First-principles data

Within DFT-PBE, MnZrO3 in R-3 (+1.6% uniaxial strain along [1-100]) is found to have a largest local spin magnetic moment μ_spin of 4.407 Bohr magnetons. cubic perovskite GeTiO3 was studied in mBJ, where its calculated smallest direct gap equals 2.708 eV. Within DFT-PBE, stannite Cu2MnSnS4 in I-42m (remark: doubtful: it includes the strain energy of another functional's geometry) is found to have a formation enthalpy of -0.40 eV atom⁻¹. Within DFT-PBEsol, rhombohedral GeTi3O8 in R3m, rhombohedral (biaxially strained by +2.4% in the (0001) plane) is found to have a volume of 23.8 Å^3/atom. In experiments on unstrained GeTe (Fm-3m), the volume is 27.16 Å³/atom (diffraction). α-GeTe in R3m, rhombohedral (biaxially strained by -2.4% in the (0001) plane) was studied in DFT-PBEsol, where its volume equals 25.5 Å^3/atom. Within PBE+D3(BJ), monoclinic AsCl5 in P21/c, monoclinic is found to have an arithmetic mean of the Voigt and Reuss shear moduli of 2.63 GPa, a Hill Young's modulus E_H of 6.87 GPa and a Poisson's ratio (Voigt–Reuss–Hill average) of 0.308. orthorhombic Co4NiSi10 in Immm, orthorhombic (biaxially strained by -0.8% in the (001) plane) was studied in DFT (r2SCAN), where its electronic density of states near the Fermi level (within about 0.4 eV) equals 0.268 states/eV per atom, its total energy per atom referenced to zero strain equals 1.748 meV atom⁻¹ and its average in-plane normal stress (+ tensile, − compressive) equals -2.896 GPa. Within DFT-PBE, orthorhombic ordered Mg0.5Zn0.5O in Cmmm, orthorhombic (biaxially strained by +1.6% in the (001) plane) is found to have a longest O bond length in the first coordination shell of 2.041 Å and an ε_zz (z normal to the (001) plane) of -1.403 %. Within PBE+D4, hexagonal ordered AlSe0.5S0.5 in P-6m2, hexagonal (remark: without LO-TO splitting) is found to have a highest-frequency Γ mode without LO–TO splitting of 484 cm⁻¹. monoclinic GaNbO4 in C2/m, monoclinic was studied in DFT (LDA), where its calculated band gap equals 3.48 eV. MgScPtSi in P63mc (-3% uniaxial strain along [1-100]) was studied in PET-MAD-S 1.6 (machine-learned potential), where its volume equals 17.3 Å^3/atom. orthorhombic InGaAl2Sb4 in Pmm2, orthorhombic was studied in DFT-PBEsol, where its effective mass of electrons equals 0.12 mₑ. When InSb (F-43m) is measured, the volume is 33.98 Å³/atom (diffraction). wurtzite InSb was studied in DFT-PBE, where its volume equals 36.5 Å^3/atom. PbCuPF in P4/mmm was studied in DFT-PBEsol, where its formation enthalpy equals -0.55 eV atom⁻¹. Within MACE-MPA-0 (machine-learned potential), monoclinic InGaAl2O6 in Cm, monoclinic is found to have an arithmetic mean of the Voigt and Reuss shear moduli of 75.44 GPa, a Hill Young's modulus E_H of 191.3 GPa, a Poisson's ratio (Voigt–Reuss–Hill average) of 0.268, a v_L (polycrystal) of 6.956 km/s, an aggregate shear-wave velocity V_S of 3.917 km/s and a Debye temperature Θ_D from the average sound velocity of 578.2 K. rhombohedral Bi2FeAlO6 in R3, rhombohedral (uniaxial ε_[0001] = +3%, ε_⊥ = 0) was studied in DFT-PBE (remark: doubtful), where its effective mass of electrons equals 6.66 mₑ. tetragonal V3AgZn8 in P4/mmm, tetragonal was studied in DFT (r2SCAN), where its electronic density of states near the Fermi level (within about 0.4 eV) equals 0.447 states/eV per atom, its spin polarization P close to the Fermi level equals -49.14 % and its largest local spin magnetic moment μ_spin equals 1.937 Bohr magnetons. orthorhombic VNbO4 in Pmmm, orthorhombic (biaxially strained by +1.5% in the (001) plane) was studied in DFT-PBE, where its a-axis lattice constant equals 3.021 Å, its b lattice parameter equals 6.790 Å, its unit-cell edge length c equals 6.683 Å, its density ρ equals 5.036 g/cm3, its average nearest-neighbour interatomic distance equals 2.004 Å and its distance from oxygen to the closest atom in its first coordination shell equals 1.989 Å. trigonal MoReSn2Te8 in P3m1, trigonal was studied in DFT-PBEsol, where its electronic density of states near the Fermi level (within about 0.4 eV) equals 0.545 states/eV per atom. An isolated sheet of GeInSbTe4 (constrained to the GeBiSbTe4 lattice) was studied in PBE+rVV10L (remark: doubtful), where its VBM depth below vacuum equals 5.34 eV. Within PET-OMat-S+D3(BJ) (machine-learned potential), orthorhombic ordered WSe1.5Te0.5 in Pmm2, orthorhombic (remark: without LO-TO splitting) is found to have a highest-frequency Γ mode without LO–TO splitting of 298 cm⁻¹. Within PET-MAD-S 1.6 (machine-learned potential), rhombohedral perovskite BiAlO3 (+2.4% strain applied along the [0001] axis) is found to have a volume of 11.3 Å^3/atom. In experiments on CuCl (P63mc), the volume is 21.25 Å³/atom (diffraction). Within DFT-PBE, rock-salt CuCl is found to have a volume of 17.1 Å^3/atom. trigonal WMo2VS8 in P3m1, trigonal (+2% strain applied along the [11-20] axis) was studied in PBE+D3(BJ), where its volume equals 17.3 Å^3/atom.